First-principles data

Crystal  Symmetry  System  Theory  Remark  Result  lab value
C1 S1 Tl2 V1(11-20) surface  P-6m2  5.2 Å film  r2SCAN  -  ionisation energy 3.51 eV  -
As1 In3 P2  P4mm  -  PET-OMat-S (machine-learned potential)  -  bulk modulus B 50 GPa  -
2H-AlN  -  -  SCAN  -  computed smallest direct gap 4.826 eV  band gap 6.2 eV (2H, 300 K)
In1 Na3 O2  Pmmm  V(Na)[0] center (12-fold site), 24-atom cell  PBE  -  N(E) within ~0.4 eV of EF 0.294 states/eV per atom  -
K1 Sb1 Se2(001) surface  P2/c  12.5 Å film  rev-vdW-DF2  doubtful: it includes the strain energy of another functional's geometry  specific surface energy 0.23 J/m²  -
Bi1 S4 Sc3 Se2  -  freestanding sheet  PBE  -  average nearest-neighbor distance 2.596 angstrom; out-of-plane distance between the outermost atoms 6.261 angstrom; cell parameter a 3.865 angstrom; b lattice parameter 6.750 angstrom; mean S–neighbor distance (3 nearest neighbors) 2.554 angstrom  -
Nb  Im-3m  (110) surface, 7.0 Å film  PBEsol  -  work function φ 4.28 eV  work function 4.96 eV (single crystal, (110) face, Kelvin probe force spectroscopy)
K1 Pt2 S3  R-3m  Pt(i)[0] center, 24-atom cell  r2SCAN  -  largest atomic shift in the host crystal 0.470 angstrom  -
Cr1 H2 In1 O4  Pm  Hg(In) center, 1 in 4  WC  -  total spin magnetic moment of the cell 11 Bohr magnetons; highest spin magnetic moment among all atomic sites 2.643 Bohr magnetons  -
C7 Ge1  P-43m  -  PBE  -  mass per unit volume 4.491 g/cm³; average nearest-neighbor distance 1.656 angstrom; cell parameter a 3.870 angstrom; mean C–neighbor distance (4 nearest neighbors) 1.659 angstrom; mean Ge–neighbor distance (4 nearest neighbors) 1.825 angstrom  -
ordered Ga0.5Al0.5InO3  Cm  -  PBE  -  effective mass of electrons 0.21 m₀  -
Ga1 Se1  -  Si(Ga) center in a sheet, 1 in 18  PBEsol+D3  doubtful  work function φ 3.67 eV  -
open-framework Si (Si24)  -  (001) slab, 12.7 Å film, hydrogen-capped  HSE06  -  ionisation energy 4.75 eV  -
ordered In0.375Ga0.125Al0.5P0.75As0.25  Cm  -  GFN1-xTB (tight binding)  -  Hill shear modulus 27.39 GPa; modulus of elasticity (Hill average) 72.48 GPa; frequency of the highest optical mode at Γ in the computed cell 396.6 1/cm; isotropic Poisson ratio (VRH) 0.323; empirical Vickers hardness estimate 4.135 GPa; polycrystalline longitudinal sound velocity 5.225 km s⁻¹  -
NiAs-type ZrTe  P63/mmc  (11-20) surface, 5.6 Å film  PBE  -  work function φ 3.69 eV  -
In1 O7 Sc1 Si2  C2  -  PW91  -  hole effective mass (harmonic mean over directions) 2.362 m₀; E_mix (ref. In2Si2O7 and Sc2Si2O7, both C2/m) 1.525 meV/atom  -